Simulation summary

Cd₂InLiSe₄ (I-42m) (+1.5% equibiaxial strain in (001)) was studied in HSE06, where its theoretical band gap equals 2.04 eV. Within r2SCAN+rVV10, AgBa₂CoN (P4/mmm) is found to have a theoretical band gap of 0.00 eV. TaSn2Pt2S10 (C2/m) (on the lattice of TaSn2Pt2Se10) was studied in r2SCAN+D3(BJ), where its theoretical band gap equals 0.00 eV. Within PBEsol, Ag₃AlCo₄ (Cm) is found to have a theoretical band gap of 0.00 eV. Within B1WC, chalcopyrite CuGaTe₂ ([110] axis strained uniaxially by -0.5%) is found to have a theoretical band gap of 1.25 eV. In experiments on unstrained CuGaTe2 (chalcopyrite, I-42d), the band gap is 1.23 eV. Within r2SCAN+SOC, NbPd₂ (Immm) (+1.2% equibiaxial strain in (001)) is found to have a theoretical band gap of 0.00 eV. Within HSE06, S₆SnTiV (P-31c) is found to have a theoretical band gap of 0.00 eV. C₁₈H₂₄N₂O₄ (P-1) (under an applied pressure of 1 GPa) was studied in HSE06+D3, where its theoretical band gap equals 1.65 eV. Ag₂Cl₆KP (R3) was studied in HSE06, where its theoretical band gap equals 4.04 eV. Within HSE06, In7N2PAs4 (Imm2) is found to have a theoretical band gap of 0.00 eV. Within M06-SX, CuO₃Y (R-3c) is found to have a theoretical band gap of 0.00 eV. N₄RuTi₂Zr (P-6m2) was studied in optB88-vdW, where its theoretical band gap equals 0.00 eV. Within GW (G₀W₀@r2SCAN), C₈H₇BrO₂Ru (P-1) (under an applied pressure of 2 GPa) is found to have a theoretical band gap of 4.64 eV. B₂Ni₃Sm (P6/mmm) was studied in rMS-RPBEl, where its theoretical band gap equals 0.00 eV. Pb₂SnSrTe₄ (P4/mmm) ([110], [001] shear strain component = +0.75%) was studied in HSE06, where its theoretical band gap equals 1.08 eV. Within HSE06, Rh₇Ti (Fm-3m) (+2% equibiaxial strain in (110)) is found to have a theoretical band gap of 0.00 eV. CoAuInSb (Pm) (Pm order with 50% unlike pairs) was studied in PBEsol+DMFT, where its theoretical band gap equals 0.00 eV. Within PBEsol, a sheet of In2BrI is found to have a theoretical band gap of 0.42 eV. Within PBEsol, Al₃As₄In₄P₃ (R3m) (under an applied pressure of 6 GPa) is found to have a theoretical band gap of 0.53 eV. Within HSE06, Mo₃Ni₅ (Pmm2) is found to have a theoretical band gap of 0.00 eV. Within HSE06+D3(BJ), C₁₈H₁₀O₄ (P-1) (remark: doubtful: the cell isn't fully relaxed) is found to have a theoretical band gap of 2.17 eV. Within GAM, In₂NiPd (Pmm2) (+0.5% equibiaxial strain in (001)) is found to have a theoretical band gap of 0.00 eV. Within HSE06, CdCu₂SSnTe₃ (Cm) is found to have a theoretical band gap of 0.70 eV. Within HSE06, SbSeTeTl (R3m) is found to have a theoretical band gap of 0.44 eV. FeIn₂S₄ (I-4) was studied in PBEsol, where its theoretical band gap equals 0.00 eV. Experiment gives FeIn2S4 (alloy, Fd-3m) a band gap of 1.38 eV (300 K, optical transmission). AgAsI₆Li₂ (R-3) was studied in PBEsol+D3, where its theoretical band gap equals 1.74 eV. Cu₆NiZn (P4/mmm) was studied in SCAN, where its theoretical band gap equals 0.00 eV. SSe₇TaW₃ (P3m1) was studied in rev-vdW-DF2, where its theoretical band gap equals 0.00 eV. Cs2AuBi (Cmcm) (-3% biaxial strain in the (100) plane) was studied in HSE06, where its theoretical band gap equals 1.48 eV. IrNiSi (P4/nmm) (under an applied pressure of 3 GPa) was studied in BEEF-vdW, where its theoretical band gap equals 0.00 eV. C₃H₂₀N₄O₁₀ (Fmm2) (under an applied pressure of 2 GPa) was studied in DD-RSH-CAM, where its theoretical band gap equals 10.07 eV. C5H6N2O5 (P-1) (+2.4% biaxial strain in the (001) plane) was studied in MGGAC, where its theoretical band gap equals 3.08 eV.